Simulation summary

Task: estimate the Stillinger-Weber (force field) result for Cd5ZnS4Te2 in P3m1.
Answer: min. optical phonon freq. at Γ (imag. as negative) 33.99 cm⁻¹

Task: estimate the vdW-DF2 result for BeZnTe2 in Pmn2_1 (ε_[001] = -1.2%, uniaxial).
Answer: volume per atom 28 A^3/atom

Task: estimate the HSE06 result for β-cristobalite SiO2 in I-42d.
Answer: theoretical direct band gap 7.604 eV
Measurements on SiO2 (P42/mnm) find an optical gap of 8.75 eV (single crystal, 290 K, optical absorption threshold).

Q: What does HISS give for NiAu in P4/nmm (remark: doubtful: the cell isn't fully relaxed)?
A: The net spin moment is 0.5 Bohr magnetons per atom.

Q: What does rVV10 give for Zr2CAs in R3m?
A: The formation energy from the elements is -0.9 eV/atom.

Task: estimate the HSE06 result for LuCuSe2 in Pnma (using the ScCuSe2 cell parameters).
Answer: theoretical direct band gap 2.151 eV

Q: What does GGA-PBEsol give for ZnTi5 in P-6m2?
A: The electrical resistivity at 300 K is 64 μΩ-cm.

Q: What does HISS+SOC give for ScNbO4 in P2/c (using the AlNbO4 cell parameters)?
A: The theoretical E_g is 5.8 eV.
In the lab, unstrained ScNbO4 (monoclinic wolframite-type, P2/c) shows a band gap of 4.8 eV (powder, UV-vis diffuse reflectance).

Q: What does GGA-PBEsol give for Ba4As2HBr in R-3m?
A: The electron effective mass is 0.56 m₀.

Task: estimate the GGA-PBEsol result for Hg2SSe in P3m1.
Answer: theoretical E_g 0.0 eV

Task: estimate the GGA-PBEsol result for Pb4ZnS4Se in R3m.
Answer: direction-averaged hole mass m_h (harmonic mean) 0.685 m₀

Task: estimate the MACE-MPA-0 (machine-learned potential) result for Bi2SeO6 in Ccce.
Answer: min. optical phonon freq. at Γ (imag. as negative) 56.30 cm⁻¹

Q: What does GGA-PBEsol give for SnGe4SSe4 in R3m (remark: without LO-TO splitting)?
A: The highest optical phonon frequency at Γ is 229 cm⁻¹.

Q: What does r2SCAN+D3(BJ) give for TaPdTe3S in Cm (using the PtPdTe3S cell parameters)?
A: The min. optical phonon freq. at Γ (imag. as negative) is 50.30 cm⁻¹.

Task: estimate the mBEEF result for NaAlS2 in R-3m.
Answer: volume per atom 18 A^3/atom

Q: What does SevenNet-0+D3(BJ) (machine-learned potential) give for Al2SnI6 in R3?
A: The formation energy from the elements is -0.8 eV/atom.

Task: estimate the HSE06 result for NiSnO3 in R-3 (ε_[11-20] = -2.25%, uniaxial).
Answer: maximum site-projected spin moment 1.752 Bohr magnetons, E_strained − E_unstrained 4.094 meV per atom and uniaxial tensile stress (negative in compression) -5.162 GPa

Task: estimate the GGA-PBEsol result for BeCu2GeTe4 in I-4.
Answer: isotropic shear modulus μ (Hill approximation) 28.95 GPa, modulus of elasticity (Hill average) 74.61 GPa, c11 85.22 GPa, c12 46.90 GPa, c13 45.64 GPa and c33 82.99 GPa

Task: estimate the vdW-DF-cx result for 1T-TiS2 in P-3m1 (+3.38% shear strain between [11-20] and [1-100]).
Answer: theoretical E_g 0.0 eV
When TiS2 (P-3m1) is measured, the band gap is 0.3 eV (give or take 0.1, an indirect gap, at an unstated temperature, by angle-resolved photoemission, on a nearly stoichiometric sample).

Q: What does r²SCAN give for γ-P3N5 (ε_[100] = -3%, uniaxial)?
A: The E_strained − E_unstrained is 25.30 meV per atom and the uniaxial tensile stress (negative in compression) is -29.34 GPa.

Task: estimate the TM result for Ag2FeSiS4 in Fmm2.
Answer: maximum site-projected spin moment 3.149 Bohr magnetons

Task: estimate the GGA-PBEsol result for BaBePH in P3m1.
Answer: theoretical E_g 1.3 eV

Q: What does HSE06 give for RbO2F2 in C2/m?
A: The formation energy from the elements is -0.8 eV/atom.

Q: What does PET-MAD-S 1.6 (machine-learned potential) give for Al2B3As3Sb2 in Imm2 (at 16 GPa)?
A: The volume per atom is 17 A^3/atom.

Q: What does AM05+SOC give for NiCu in Pm-3m?
A: The N(E) within ~0.2 eV of E_F is 1.916 states/eV per atom, the avg. Fermi velocity v_F is 1.664 10⁵ m/s and the maximum site-projected spin moment is 0.016 Bohr magnetons.

Task: estimate the rVV10 result for Mg2HgI6 in C2/m.
Answer: K_0 20 GPa

Task: estimate the r2SCAN+D3(BJ) result for SrCdAsI in R-3m (-1% biaxial strain parallel to (0001)).
Answer: volume per atom 32 A^3/atom

Task: estimate the r2SCAN+rVV10 result for HfTiMnAu in P4mm (using the HfTiMnNi cell parameters).
Answer: theoretical E_g 0.0 eV

Task: estimate the TPSS result for Ga5Al3Sb8 in Amm2 (remark: doubtful: it includes the strain energy of another functional's geometry).
Answer: formation energy from the elements -0.1 eV/atom

Q: What does r²SCAN give for Sc2NbGaC in P4/mmm?
A: The formation energy from the elements is -0.6 eV/atom.

Q: What does r²SCAN give for KNaSrSn in F-43m?
A: The direction-averaged hole mass m_h (harmonic mean) is 0.393 m₀.

Task: estimate the mTASK result for half-Heusler NaZnSb.
Answer: electron effective mass 0.06 m₀